Calculated properties

DFT-PBE gives NaSr2Ta3O10 (P4/mmm) (remark: without LO-TO splitting) an ω_max(Γ) of 908 cm^-1.

PBE+D3(BJ) predicts that Al4TeSeS2 (P3m1) (+0.5% biaxial strain in the (0001) plane) (remark: without LO-TO splitting) has an ω_max(Γ) of 465 cm^-1.

MACE-MPA-0 (machine-learned potential) gives Ca3GeO (Pm-3m) (lattice fixed to that of Ca3PbO) (remark: without LO-TO splitting) an ω_max(Γ) of 270 cm^-1.

MACE-MPA-0 (machine-learned potential) gives a 2D sheet of Ge2PBr (in-plane strain: -2%, biaxial) (remark: without LO-TO splitting) an ω_max(Γ) of 360 cm^-1.

DFT (LDA) gives HgSO4 (F-43m) (remark: without LO-TO splitting) an ω_max(Γ) of 1146 cm^-1.

PET-MAD-S 1.6 (machine-learned potential) predicts that AsTe2I (Pmma) (remark: without LO-TO splitting) has an ω_max(Γ) of 192 cm^-1.

DFT-PBE gives sodium gold iodide (Na3AuI4) (R-3m) (remark: without LO-TO splitting) an ω_max(Γ) of 167 cm^-1.

MACE-MPA-0 (machine-learned potential) predicts that the W-Nb compound WNb (Pm-3m) (lattice fixed to that of WMo) (remark: without LO-TO splitting) has an ω_max(Γ) of 252 cm^-1.

PET-MAD-S 1.6+D3(BJ) (machine-learned potential) gives zinc oxide (F-43m) (ε = +1.6% along [111], all other strain components zero) (remark: without LO-TO splitting) an ω_max(Γ) of 387 cm^-1. Experiment gives unstrained ZnO (P63mc) a highest zone-centre phonon of 551.7 cm⁻¹ (single crystal, 10 K, inelastic neutron scattering).

DFT-PBEsol predicts that CaPbC2O6 (R-3) (remark: without LO-TO splitting) has an ω_max(Γ) of 1416 cm^-1.

DFT-PBEsol gives delafossite CuRhO2 (R-3m) (shear strain of +1.5% between the [0001] and [1-100] directions) (remark: without LO-TO splitting) an ω_max(Γ) of 688 cm^-1.

DFT-PBE predicts that the Ti-W compound TiW (Cmmm) (ε_biax = +1% in the (010) plane) (remark: without LO-TO splitting) has an ω_max(Γ) of 224 cm^-1.

DFT-PBEsol predicts that cubic perovskite CsCaF3 (Pm-3m) (remark: without LO-TO splitting) has an ω_max(Γ) of 368 cm^-1.

SevenNet-0+D3(BJ) (machine-learned potential) gives gamma-indium monoselenide (remark: without LO-TO splitting) an ω_max(Γ) of 235 cm^-1. Experiment gives it a highest zone-centre phonon of 227 cm⁻¹ (gamma (layered), Raman).

PBE+D3(BJ) gives Ga4TeSe2S (P3m1) (remark: without LO-TO splitting) an ω_max(Γ) of 310 cm^-1.

SevenNet-0 (machine-learned potential) gives Ni5Cu3Sn4 (P3m1) (remark: doubtful: it relaxed to a cell whose proportions differ from the given one's by over 8%; without LO-TO splitting) an ω_max(Γ) of 261 cm^-1.